Calculated properties

InMo4O6 (P4/mbm) | DFT (r2SCAN) | incompressibility 172 GPa
Zn₃Al₂₄O₄₀ (Cm) | r²SCAN, harmonic | maximum phonon energy ħω_max (r²SCAN) 897 1/cm | lowest r2SCAN vibrational frequency among modes that double the unit cell (negative for an imaginary mode) 30 1/cm | high-to-low edge ratio of the lowest-lying vibrational band gap at the r2SCAN level (1 if no gap opens) 1.01 | volumetric lattice heat capacity C_V/V at 298 K from r2SCAN harmonic phonons 2.892 MJ/(m³·K)
Tl₂PdF₆ (Fm3̄m) | hybrid DFT (HSE06) | theoretical energy band gap 2.80 eV
cadmium orthovanadate (Cd₃V₂O₈) (C2/m) | hybrid DFT (HSE06) | largest principal value of the lattice thermal conductivity tensor at room temperature (HSE06, phonon BTE) 2.92 W/m·K
ErGeH (Cmcm) | r²SCAN+rVV10 | atomic volume 14.7 A^3/atom
Na2Ba3 (I4/mmm) | r²SCAN+rVV10 | formation enthalpy 0.01 eV/atom
zirconium monobromide (ZrBr) (R3̄m) | optB86b-vdW | atomic volume 24.9 A^3/atom [lab value: volume 24.86 Å³/atom (diffraction)]
MgIn₂SnAs₄ (I4̄2m) | hybrid DFT (HSE06) | HSE06 minimum same-k energy spacing from the lowest conduction band to the next near the conduction band minimum (up to 5 eV) 1.15 eV
Sr₂MgTeO₆ (C2/m) | DFT (r2SCAN) | magnetization M 0.00 μB per atom
Cu3Ga3SnSe8 (P-4) | DFT (r2SCAN) | theoretical energy band gap 0.51 eV
MgZn3Se4 (P-43m) | DD-r²SCANH with spin-orbit coupling | theoretical energy band gap 3.08 eV
SbS₂ (C2/m) | r²SCAN+rVV10 | mass per unit volume 4.30 g/cm³ | formation energy with respect to competing phases 7 meV/atom | cohesion energy 3.24 eV/atom
Sr₂Cu₃O₅ (Cmmm) | DFT (r2SCAN) | incompressibility 116 GPa
Nd₄SbTe₃ (I4/mmm) | DFT (r2SCAN) | ρ_ph(300 K) along the best-conducting direction (r2SCAN) 28.33 micro-ohm cm
Zn₃BeO₄ (I4̄2m) | r²SCAN, harmonic | lowest Γ-point optical phonon frequency (r2SCAN, negative if imaginary) 145 1/cm | max. phonon frequency at q = 0 (r2SCAN, without NAC) 673 1/cm | lowest r2SCAN vibrational frequency among modes that double the unit cell (negative for an imaginary mode) 87 1/cm | largest imaginary phonon frequency (r2SCAN, given as negative, 0 if none) 0 1/cm | maximum phonon energy ħω_max (r²SCAN) 790 1/cm | ⟨ω_ph⟩ (r2SCAN) 388 1/cm
Ti₅Tl (Cmmm) | DFT (r2SCAN) | width of the photon-energy interval showing hyperbolic behaviour 0.00 eV | C* value in CIELAB colour space 2 | CIE L* 80 | a* -1 | colour coordinate b* 1 | smallest principal plasma frequency ħω_p 1.54 eV
NaPrPb(101̄0) (P6₃/mmc) | DFT (r2SCAN) | work function Φ 1.95 eV
BaPd₅ (P6/mmm) | DFT (r2SCAN) | mass per unit volume 9.58 g/cm³ | formation energy with respect to competing phases -15 meV/atom | cohesion energy 4.12 eV/atom | Fermi-level density of states 0.91 per eV per atom [lab value: density 9.66 g/cm³ (CaCu5 type, X-ray density, X-ray powder diffraction)]
Si₃P₄ (I4̄2m), temperature: 300 | hybrid DFT (HSE06) | component of the lattice thermal conductivity tensor along c at room temperature (DFT-HSE06, BTE) 38.20 W/m·K
HgZn₃Te₄ (Pmn2₁) | r²SCAN+rVV10 | rigidity modulus 21 GPa | Young modulus 56 GPa
NiPdTeO6 (P42nm) | hybrid DFT (HSE06) | HSE06 frequency of the most intense IR mode 554 1/cm | HSE06 integrated intensity of the strongest infrared band 2288 km/mol per formula unit | ΣI_IR/V (all modes, HSE06) 77.69 km/mol per Å³ | HSE06 intensity of the strongest IR band as a share of the total IR intensity 31 % | frequency of the highest optical mode at Γ calculated with the HSE06 hybrid functional, neglecting LO–TO splitting 788 1/cm
zinc-blende beryllium selenide | AMSET without the carriers' screening of phonons (r²SCAN's bands fitted to HSE06's, with spin-orbit coupling) | polar optical phonon (POP) fraction of intrinsic hole scattering at 600 K 88 % | ratio of the maximum p-type power factor along the best axis to the worst-axis power factor at the same carrier concentration (AMSET, 600 K) 1.0 | (S²σ)_max for hole doping along the highest-PF axis (AMSET, T = 600 K) 15.3 μW/(cm K²) | AMSET electrical conductivity at 600 K for a hole concentration of 10¹⁹ cm⁻³ 42 S/cm | AMSET-calculated mobility at 600 K for a hole concentration of 10¹⁹ cm⁻³ 26 cm2/V·s
Y₂Rh₃In₅ (Cmc2₁) | DFT (r2SCAN) | phonon-limited resistivity along the most conductive direction at room temperature 33.21 micro-ohm cm
antiperovskite lithium oxybromide (Pm3̄m), temperature: 300 | hybrid DFT (HSE06) | largest principal value of the lattice thermal conductivity tensor at room temperature (HSE06, phonon BTE) 5.17 W/m·K | isotropic average of κ_l at room temperature in the absence of isotopic disorder (HSE06 Boltzmann transport calculation) 5.28 W/m·K | proportion of heat-carrying phonon scattering due to 4-phonon interactions at room temperature (Peierls-Boltzmann equation, HSE06 hybrid functional) 15.4 % | κ-weighted median phonon MFP (HSE06, BTE, 300 K) 22.0 nm | aa component of the lattice thermal conductivity tensor at room temperature (phonon Boltzmann equation, DFT-HSE06) 5.17 W/m·K | κ_ph,b (300 K, HSE06 BTE) 5.17 W/m·K